Calculated properties

Q: What does PBEsol+D3 give for the LiC (0 1 0) surface (Immm) (12.1 Å slab)?
A: The calculated smallest direct gap is 2.735 eV.

In experiments on MgZnO2 (alloy, P63mc), the band gap is 4.5 eV (film).
Q: What does PBE0@PBE give for the MgZnO2 (11-20) surface (P3m1) (6.5 Å slab)?
A: The calculated smallest direct gap is 4.764 eV.

In experiments on Sb2S3 (Pnma), the smallest direct gap is 1.72 eV (single crystal, direct, optical absorption).
Task: estimate the HSE06@PBE result for stibnite (antimony sulfide).
Answer: calculated smallest direct gap 1.951 eV

When GeO2 (P42/mnm) is measured, the band gap is 4.68 eV (rutile, 10 K, optical absorption).
Q: What does HSE06@PBE give for argutite (germania)?
A: The calculated smallest direct gap is 3.018 eV.

In the lab, bulk SiO2 (P42/mnm) shows an optical gap of 8.75 eV (single crystal, 290 K, optical absorption threshold).
Task: estimate the HSEsol result for the (100) surface of stishovite (SiO2) (P42/mnm) (10.5 Å film).
Answer: calculated smallest direct gap 6.612 eV

In experiments on CsCl (Pm-3m), the band gap is 8.3 eV.
Q: What does HSE06 give for rock-salt CsCl (Fm-3m)?
A: The calculated smallest direct gap is 6.131 eV.

When bulk CdCl2 (R-3m) is measured, the band gap is 6.4 eV (single crystal, near-normal-incidence reflectance).
Q: What does LDA give for a two-dimensional crystal of CdCl2 (cadmium(II) chloride) (P-4m2) (4-layer stack)?
A: The calculated smallest direct gap is 2.781 eV.

Q: What does HSE06 give for the MgZnSe2 (11-20) surface (R3m) (6.1 Å slab)?
A: The calculated smallest direct gap is 3.290 eV.

Task: estimate the HSE06@PBE result for Ruddlesden-Popper barium orthoplumbate (I4/mmm).
Answer: calculated smallest direct gap 2.778 eV

Q: What does PBE+D3(BJ)+SOC give for a two-dimensional crystal of GaSBr (Pmmn) (1-layer slab)?
A: The calculated smallest direct gap is 1.569 eV.

Task: estimate the PBE0@PBE result for Li4AlTaO6 (Amm2).
Answer: calculated smallest direct gap 6.320 eV

Q: What does r2SCAN+rVV10 give for a (110) film of InP (about 10 Å thick, with N for the outermost P)?
A: The calculated smallest direct gap is 0.229 eV.